First-principles data

[r2SCAN] Ni7Co2 (P-31m, no. 162): B0 = 223 GPa
[r2SCAN] ordered Hf0.8Zr0.2N (I4/m, no. 87): B0 = 279 GPa
[r2SCAN+rVV10] CsTeSe3 (P21/c): B0 = 19 GPa
[r2SCAN+rVV10] Zn6Eu11Sb12 (C2/m, no. 12): B0 = 44 GPa
[r2SCAN] YZnGe (P63/mmc): B0 = 85 GPa
[r2SCAN] InNdCa (P63/mmc, no. 194): B0 = 43 GPa
[r2SCAN+rVV10] CsAsBr4 (P-1, no. 2): B0 = 15 GPa
[r2SCAN+rVV10] BiSnSe2Br (C2/m): B0 = 32 GPa
[r2SCAN] Ni9NbSc2 (P63/mmc, no. 194): B0 = 182 GPa
[r2SCAN+rVV10] TiSc2N3 (I4/mmm, no. 139): B0 = 239 GPa
[r2SCAN] InNi4Gd (F-43m, no. 216): B0 = 144 GPa
[r2SCAN+rVV10] NbCu (Pmmn): B0 = 177 GPa
[r2SCAN] inverse spinel Mg2TiO4 (Imma): B0 = 160 GPa; vs lab value: Mg2TiO4 (cubic inverse spinel, Fd-3m): bulk modulus = 166 GPa (powder, 300 K, high-pressure XRD)
[r2SCAN] cubic perovskite NiSrO3: B0 = 158 GPa
[r2SCAN+rVV10] TlAsO2 (Cc, no. 9): B0 = 25 GPa
[r2SCAN+rVV10] SnHgAg2Se4 (Pmn21, no. 31): B0 = 45 GPa
[r2SCAN] La4O4SeS2 (Amm2): B0 = 84 GPa
[r2SCAN] double perovskite DyBa2SbO6: B0 = 147 GPa
[r2SCAN] β′-ZnAg (Pm-3m, no. 221): B0 = 109 GPa
[r2SCAN+rVV10] Bi4Sr10O3 (I4/mmm, no. 139): B0 = 40 GPa
[r2SCAN+rVV10] SnK4Cl6 (R-3c, no. 167): B0 = 19 GPa
[r2SCAN+rVV10] Hf4SiC2 (Cmcm, no. 63): B0 = 188 GPa
[r2SCAN] Al5Ni2Nb (I4/mmm, no. 139): B0 = 149 GPa
[r2SCAN] Cu2Pt3Ba (P6/mmm, no. 191): B0 = 140 GPa
[r2SCAN] AlSiSe3 (P-31m, no. 162): B0 = 27 GPa
[r2SCAN+rVV10] Sr3GeS4 (R3m, no. 160): B0 = 47 GPa
[r2SCAN] Pt5CdP (P4/mmm): B0 = 219 GPa
[r2SCAN+rVV10] Sr3As2O8 (R-3m, no. 166): B0 = 97 GPa
[r2SCAN+rVV10] Ca2Se3O8 (P-1, no. 2): B0 = 44 GPa
[r2SCAN] Zr5O2N4 (C2/m, no. 12): B0 = 205 GPa
[r2SCAN+rVV10] Al5Mg3Ca4 (P63/mmc, no. 194): B0 = 47 GPa
[r2SCAN+rVV10] Co5Fe4 (I4/mmm, no. 139): B0 = 206 GPa